{"formula": "indium metal (In)", "sg": "I4/mmm", "case": "-1.5% (100) biaxial strain", "xc": "r2SCAN+SOC", "calculated band gap [eV]": 0.0, "experimental value": "unstrained In (I4/mmm): band gap 0 eV (a metal, no gap)"}
{"formula": "strontium hexafluoroplumbate(IV) (SrPbF6)", "sg": "R-3m", "xc": "hybrid DFT (HSE06)", "calculated band gap [eV]": 5.2}
{"formula": "Cs2LiTlCl6", "sg": "Fm-3m", "xc": "hybrid DFT (HSE06)", "calculated band gap [eV]": 3.0}
{"formula": "GaIn2N5Y2", "sg": "R-3m", "case": "-0.75% (10-10) biaxial strain", "xc": "GW (G0W0 from HSE06)", "calculated band gap [eV]": 2.3}
{"formula": "CuHfInPd", "sg": "F-43m", "case": "+1.5% (110) biaxial strain", "xc": "HSE03", "calculated band gap [eV]": 0.0}
{"formula": "HfCu", "sg": "P4/nmm", "case": "on the lattice of HfPd", "xc": "HISS", "calculated band gap [eV]": 0.0}
{"formula": "CsNaS", "sg": "P-6m2", "xc": "AM05", "calculated band gap [eV]": 2.0}
{"formula": "HgSe", "sg": "Pmmn", "xc": "hybrid DFT (HSE06)", "calculated band gap [eV]": 0.3, "experimental value": "HgSe (F-43m): band gap 0.0 eV (zero-gap material)"}
{"formula": "Ba2ZnF6", "sg": "P-3m1", "case": "-0.75% uniaxial strain along [0001]", "xc": "HISS", "calculated band gap [eV]": 9.5}
{"formula": "F2O3Sr2Zr", "sg": "P4/nmm", "xc": "HISS", "calculated band gap [eV]": 6.0}
{"formula": "IrZnGa", "sg": "P-62m", "xc": "DFT-PBEsol", "calculated band gap [eV]": 0.0}
{"formula": "GeTe3Y", "sg": "P-31m", "case": "in the unit cell of ScGeTe3", "xc": "LDA+U", "remark": "doubtful: the gap is so narrow that the bands may be crossed or inverted", "calculated band gap [eV]": 0.1}
{"formula": "ScGe2", "sg": "Cmcm", "case": "-1% biaxial strain in the (001) plane", "xc": "hybrid DFT (HSE06)", "calculated band gap [eV]": 0.0, "experimental value": "unstrained ScGe2 (Cmcm): band gap 0 eV (a metal, no gap)"}
{"formula": "IrN2RhSr2", "sg": "Pmmm", "xc": "DFT (LDA)", "calculated band gap [eV]": 0.0}
{"formula": "InNi4Sc", "sg": "Cmmm", "xc": "HSE12s", "calculated band gap [eV]": 0.0}
{"formula": "NSc2", "sg": "P6_3mc", "xc": "DFT (LDA)", "calculated band gap [eV]": 0.0}
{"formula": "F6GaK2Li", "sg": "Fm-3m", "xc": "DD-r2SCANH", "calculated band gap [eV]": 13.0}
{"formula": "chalcopyrite Sb2SiZn", "case": "+1% (100) biaxial strain", "xc": "DD-RSH-CAM", "calculated band gap [eV]": 1.0}
{"formula": "calcium molybdenum oxide (CaMoO4)", "sg": "P4/nbm", "xc": "LAK", "calculated band gap [eV]": 3.4, "experimental value": "CaMoO4 (tetragonal scheelite, I41/a): band gap 3.79 eV (powder, UV-vis diffuse reflectance)"}
{"formula": "Mo5W", "sg": "Cmmm", "xc": "r2SCAN+SOC", "calculated band gap [eV]": 0.0}
{"formula": "cobaltous oxide (CoO)", "sg": "R3m", "xc": "PBEsol+DMFT", "calculated band gap [eV]": 2.6}
{"formula": "S4Se2VZr2", "sg": "C2/m", "xc": "HSE12s", "remark": "doubtful", "calculated band gap [eV]": 0.3}
{"formula": "CdMgSe2", "sg": "P-4m2", "case": "+0.75% (100) biaxial strain", "xc": "DFT (r2SCAN)", "calculated band gap [eV]": 1.9}
{"formula": "LaAlSeS", "sg": "Pm", "case": "+0.8% biaxial strain in the (001) plane", "xc": "hybrid DFT (HSE06)", "calculated band gap [eV]": 0.8}